DFT results

Crystal; Space group; System; Theory; Result; observed
hausmannite (trimanganese tetroxide); -; -; r2SCAN+U; "D_calc 4.80 g cm⁻³; E_hull (compound itself excluded from the hull) -62 meV atom⁻¹"; density 4.86 g/cm³ (298 K)
HfOsP; P-62m; wavelength: 633, thickness: 10; r2SCAN; "smallest principal value of ħω_p 2.28 eV; reflectance R at λ = 633 nm 47 %; Q_LSP (−ε′/ε″) at 633 nm 0.00; color coordinate L* 75; redness (a*) -1; yellowness (b*) -2"; -
BaMgSiO4 (barium magnesium orthosilicate); I-4; -; r2SCAN; magnetic moment per atom 0.00 μB per atom; -
LaCo2As2; I4/mmm; -; r2SCAN; "maximum magnetic moment on an individual atom 1.03 Bohr magnetons; net magnetization 0.27 T; abs((N_↑ − N_↓)/(N_↑ + N_↓)) at EF 4 %; energy change from FM to the most stable non-FM ordering 5 meV per magnetic atom"; net moment 0.176 μB/atom (with 1.98 Co atoms per formula unit, at 10 K, from the magnetisation in a field, on a polycrystal)